Computed values

At the SevenNet-l3i5 (machine-learned potential) level, Hg2MgPbS4 [Cm] shows a formation energy of -0.49 eV per atom. At the GW (G0W0 from r2SCAN) level, Ga4P4SZn [R3m] shows a theoretical minimum vertical band gap of 2.575 eV. At the HSE06 level, CNb2Sb MAX phase [P63/mmc] shows a C33 of 303.4 GPa, a C44 of 128.3 GPa, a νH of 0.288, a vL (polycrystal) of 6.106 km s⁻¹, a transverse elastic wave velocity in the polycrystal of 3.332 km s⁻¹ and an elastic Debye temperature θD of 442.2 K. At the PBEsol+DMFT level, OPd4S3 [I-42m] shows a largest long-lived d-shell local moment in the paramagnetic state of 0.000 Bohr magnetons, a max. instantaneous d moment of 0.857 Bohr magnetons and a quasiparticle mass enhancement 1/Z of 1.092. At the PET-OMat-S (machine-learned potential) level, LaMnO6Sb [P312] shows a wavenumber of the lowest-lying optical phonon at the Brillouin zone centre (negative if imaginary) of 116.0 cm⁻¹. According to HSE06, BaHf3S8Sr [Cm] has a formation energy of -1.96 eV per atom. At the HSE06 level, RhRu5 [P-62m] shows a formation energy of 0.00 eV per atom. According to PBEsol, BiInPd3Sn [R3] has a cell volume per atom of 20.1 Å³ per atom. According to r2SCAN, GaAlB2Sb4 [Pmm2] (+1% biaxial strain in the (001) plane) has an energy difference ΔE with respect to the unstrained lattice of 1.884 meV atom⁻¹ and a mean in-plane stress σ∥ (positive = tensile) of 1.278 GPa. In the lab, unstrained SiC (3-layer polytype, F-43m) shows a highest zone-centre phonon of 795 cm⁻¹ (Raman). According to LDA, 4H-carborundum (+1.5% [0001]/[1-100] shear strain) (remark: without LO-TO splitting) has a highest optical phonon frequency at Γ of 918 cm⁻¹. As measured, Bi2SeTe2 (R-3m) has a thermal conductivity of 0.013 W/(cm K) (300 K, lattice part, n-type). According to r2SCAN, Bi2SeTe2 [P21/m] has a wavenumber of the lowest-lying optical phonon at the Brillouin zone centre (negative if imaginary) of 20.37 cm⁻¹, an average κL at 300 K of 0.440 W m⁻¹ K⁻¹ and a κl,avg (300 K, no isotope scattering) of 0.441 W m⁻¹ K⁻¹. According to HSE06, ZrMo2C [P63/mmc] (remark: without LO-TO splitting) has a highest optical phonon frequency at Γ of 643 cm⁻¹. According to r2SCAN, InGaSc2N4 [R3m] (on the lattice of InGaAl2N4) (remark: without LO-TO splitting) has a highest optical phonon frequency at Γ of 839 cm⁻¹. At the PBEsol level, Ni2PbSc [Fm-3m] shows a K0 of 130 GPa. According to HSE06, AgCuIn2S4 [I-4] has a theoretical band gap Eg of 1.32 eV. According to HSE06, PbSeSnTe [Pmm2] (remark: without LO-TO splitting) has a highest optical phonon frequency at Γ of 126 cm⁻¹. According to TM, Sc4SbS4 [I4/m] has a formation energy of -1.75 eV per atom. According to r2SCAN+SOC, CTi2Zr [P63/mmc] has a DOS near EF (about ±0.2 eV) of 0.625 states/eV per atom. According to LDA, ordered Mg1.75Zn0.25Sn [P-43m] (remark: without LO-TO splitting) has a highest optical phonon frequency at Γ of 294 cm⁻¹. According to LDA, Mo3Ru [P4/mmm] has a DOS near EF (about ±0.2 eV) of 1.140 states/eV per atom and an average vF of 3.613 10⁵ m/s. According to SevenNet-0 (machine-learned potential), Ta2VCu [P42/mmc] has a G_VRH of 40.72 GPa, a Hill Young's modulus EH of 113.9 GPa, a C11 of 303.8 GPa, a C12 of 112.0 GPa, a C13 of 133.6 GPa and a C33 of 321.2 GPa. According to HSE06, LiZn2GaMg [I-4m2] has a wavenumber of the lowest-lying optical phonon at the Brillouin zone centre (negative if imaginary) of 65.51 cm⁻¹. According to HSE06, AgTbTe2 [P-421m] (under 1.5 GPa pressure) has a cell volume per atom of 29.2 Å³ per atom. At the LDA level, ordered TlI0.5Cl0.5 [Amm2] shows a theoretical band gap Eg of 1.37 eV.